- CsScCdF6 (P312, no. 149): DFT-PBEsol B0 27 GPa
- ordered Rb0.5K0.5AuSe0.5S0.5 (Amm2, no. 38): DFT-r2SCAN hole effective mass mh* harmonically averaged over directions 0.874 m_0
- MgScPdNi (F-43m, no. 216): DFT-HSE06 (remark: without LO-TO splitting) maximum zone-center phonon frequency (no LO-TO splitting) 283 cm-1
- NbWSe2Te2 (P3m1): DFT-PBEsol (remark: doubtful: it includes the strain energy of another functional's geometry) E_f -0.42 eV per atom
- Li2BaP2 (I4/mmm, no. 139): SCAN+rVV10 electron band mass 0.40 m_0
- vanadium aluminum carbide (R3m, no. 160): DFT (LDA) electronic density of states near the Fermi level (within about 0.2 eV) 0.536 states/eV per atom, average Fermi velocity 3.197 10⁵ m/s, direction-averaged Drude plasma frequency 4.026 eV, intraband plasma energy for polarisation parallel to the basal plane 4.688 eV, ωp ∥ c 2.160 eV, direction-averaged ρλ 11.72 10⁻¹⁶ Ω m²
- iron digermanide (Fmmm, no. 69): DFT-HSE06 electronic density of states near the Fermi level (within about 0.4 eV) 0.198 states/eV per atom, highest spin moment of any atom 2.696 μB [experiment: FeGe2 (I4/mcm): ordered moment 1.2 μB (for Fe)]
- hafnium indium carbide (R3m, no. 160): mBEEF (remark: doubtful: it includes the strain energy of another functional's geometry) E_f -0.78 eV per atom
- CoNi3Cu2Sn2 (Fmmm, no. 69), at 3 GPa: DFT-r2SCAN average volume per atom 12.7 A^3/atom
- PtSiGe (Pmn21): vdW-DF3-opt2 average volume per atom 16.9 A^3/atom
- LaInGe2 (P-3m1, no. 164): DFT-PBEsol average volume per atom 24.3 A^3/atom
- BeCd4Se5 (I-4, no. 82): SCAN (remark: doubtful: it includes the strain energy of another functional's geometry) E_f -0.72 eV per atom